DFT results

Sn2Sb2Te5 [P-3m1]; HSE06 with spin–orbit coupling; n_i(300 K): 7.6e+18 cm^-3; n_i(600 K): 3.2e+19 cm^-3; n_i(900 K): 8.1e+19 cm^-3
aluminium vanadate [C2/m], temp. 600 K; DFT-r2SCAN; median phonon mean free path for heat conduction: 20 nm; median speed of heat-carrying phonons: 4.5 km s⁻¹; median lifetime of heat-carrying phonons: 3.7 ps
SrZrN2 [R-3m], holes; r²SCAN with spin–orbit coupling (remark: The undoped crystal's own electrons and holes change the coefficient by 10 μV/K or more up to 10¹⁸ per cm³ at 600 K and up to 10¹⁹ at 900 K, and the second set's often at heavier doping and lower temperature too. Those values, of which some even have their sign reversed, hang on the gap, and on giving electrons and holes the same relaxation time. r2SCAN usually makes a gap too narrow. HSE06 gives these bands a gap of 1.15 eV); maximum S²σ/τ at 300 K for abs(S) ≥ 100 μV/K: 6.6 ×10¹⁰ W/(m K² s)
CuMgP [Pnma]; DFT-r2SCAN; average on-site harmonic force constant for magnesium: 78 N/m; average on-site harmonic force constant for copper: 61 N/m; average on-site harmonic force constant for phosphorus: 139 N/m
CuAu-ordered Ga2AsP; HSE06 with spin–orbit coupling; σ_a/τ (undoped, 900 K): 7.4e-05 ×10¹⁸ per Ω m s; intrinsic electrical conductivity in the c direction divided by the relaxation time at 900 K: 8.2e-05 ×10¹⁸ per Ω m s
YScO3 [Ibca]; DFT-r2SCAN; pressure derivative of the highest mode frequency: 5.1 cm-1/GPa; Grueneisen coefficient of the highest-lying vibrational mode: 1.29; lowest Grüneisen parameter among modes from 50 cm-1 upward: -0.3; B_0: 162 GPa
anti-K2NiF4-type Ca4As2O; DFT-r2SCAN; Ca RMS displacement per axis at 298 K: 0.104 angstrom; As RMS displacement per axis at 298 K: 0.091 angstrom; O RMS displacement per axis at 298 K: 0.119 angstrom
MgZrO3 [R-3], at 300 K; DFT-r2SCAN; median phonon mean free path for heat conduction: 57 nm; median speed of heat-carrying phonons: 3.9 km s⁻¹; median lifetime of heat-carrying phonons: 13 ps
YSiS3 [P21/c]; DFT-r2SCAN; static dielectric constant κ: 15.6
bismuth titanate [Cc]; DFT-r2SCAN; atomic volume: 12.9 Å³/atom [lab value: Bi4Ti3O12 (Fmmm): volume = 12.97 Å³/atom (diffraction)]
Cs3OCl [Pnma], CB electrons; HSE06 with spin–orbit coupling; absolute Seebeck coefficient S(T = 600 K) at doping level N = 1e+18 cm⁻³: -458 μV/K; absolute Seebeck coefficient S(T = 600 K) at doping level N = 1e+19 cm⁻³: -265 μV/K; absolute Seebeck coefficient S(T = 600 K) at doping level N = 1e+20 cm⁻³: -100 μV/K
YKGeS4 [P21]; r²SCAN and r²SCAN+rVV10 (remark: signs depend on the cell's orientation); electro-optic coefficient r22: -3.70 pm/V; electro-optic coefficient r32: 1.19 pm/V; electro-optic coefficient r52: -0.75 pm/V; electro-optic coefficient r43: 0.63 pm/V; electro-optic coefficient r12: 0.51 pm/V; electro-optic coefficient r61: 0.33 pm/V